First-principles data

Formula  Space group  System  lab value  Theory  Atomic volume [Å^3/atom]
Si4TiW  F222, orthorhombic  -  -  GGA-PBEsol  13.6
AuCo4InS8  F-43m, cubic  at 4 GPa  -  PET-OMat-S+D3(BJ) (machine-learned potential)  15.9
CoGePtSi  Pm, monoclinic  -  -  PET-OMAD-S (machine-learned potential)  13.7
CoGa5Hf  P4/mmm, tetragonal  -0.5% biaxial strain in the (001) plane  -  GGA-PBE  16.2
Se  Pm-3m, cubic  -  Se (P21/c): volume 29.81 Å³/atom (299 K, diffraction)  PBE+D3(BJ)  21.7
Al2CoNb  I-4m2, tetragonal  -  -  GGA-PBE  14.5
LiNaSe  F-43m, cubic  -  -  PET-OMAD-S+D3(BJ) (machine-learned potential)  20.9
α′-CoFe  -  +3% uniaxial strain along [111]  unstrained CoFe (Pm-3m): volume 11.66 Å³/atom (diffraction)  PET-OMat-S (machine-learned potential)  11.7
ordered In0.75Ga0.25Se0.5S0.5  P3m1, trigonal  -  -  r2SCAN+rVV10  26.7
C3GePb4  Amm2, orthorhombic  -  -  rev-vdW-DF2  23.2
SbSn2Ti2Y  P4mm, tetragonal  at 2 GPa  -  DFT-LDA  22.8
ordered Hf0.5Ti0.5O2  P-421m, tetragonal  -0.5% uniaxial strain along [100]  -  PET-OMAD-S (machine-learned potential)  11.3
AgIn  P-6m2, hexagonal  -1% biaxial strain in the (11-20) plane  -  MACE-MPA-0 (machine-learned potential)  21.1
CaH2NY  P-6m2, hexagonal  -  -  rev-vdW-DF2  21.2
Al3AsNP  P3m1, trigonal  -1.5% uniaxial strain along [0001]  -  GGA-PBE  17.9
Nb2Se3  P21/m, monoclinic  -1% biaxial strain in the (001) plane  unstrained Nb2Se3 (P21/m): volume 20.02 Å³/atom (diffraction)  GFN1-xTB (tight binding)  18.0
CoNiSi4  R-3m, rhombohedral  +1% biaxial strain in the (0001) plane  -  GFN1-xTB (tight binding)  14.3
hexagonal B2Hf  -  -  volume 9.90 Å³/atom (diffraction)  r²SCAN  9.9
ZnCo2Ge  Fm-3m  -  -  SevenNet-0 (machine-learned potential)  11.9
GeO6Si2  C2, monoclinic  -  -  rigid-ion Morse (force field)  13.7
GaInO3  R3c, rhombohedral  +1.5% biaxial strain in the (11-20) plane  unstrained GaInO3 (P63/mmc): volume 11.42 Å³/atom (diffraction)  GGA-PBE  11.7
HfZrTi2O8  C222  -1.5% biaxial strain in the (001) plane  -  GGA-PBEsol  12.5
GaAl6N7  R3m  at 20 GPa  -  GGA-PBEsol  9.8
ordered MoS0.5Se1.5  Pmn21, orthorhombic  -  -  MACE-MPA-0+D3(BJ) (machine-learned potential)  19.7
CoSi2  P6/mmm, hexagonal  -  CoSi2 (Fm-3m): volume 12.87 Å³/atom (diffraction)  GGA-PBE  12.5
B2 NiTi  -  -  NiTi (P21/m): volume 13.70 Å³/atom (diffraction)  r²SCAN  13.4
MgCu2-type Al2Er  -  -  -  MACE-MPA-0 (machine-learned potential)  20.0
ordered In0.5Al0.5Sb  P-4m2, tetragonal  -  -  DFT-LDA  30.6
defect chalcopyrite Ga2HgS4  -  -  volume 22.21 Å³/atom (diffraction)  r2SCAN+rVV10  22.4
beta-cristobalite O2Si  Fd-3m, cubic  -  volume 15.04 Å³/atom (diffraction)  PET-OMat-S (machine-learned potential)  17.3
AgHf2  I4/mmm, tetragonal  -  -  r²SCAN  20.5
LiMnIrO4  Imma  -  -  PBE+U  11.4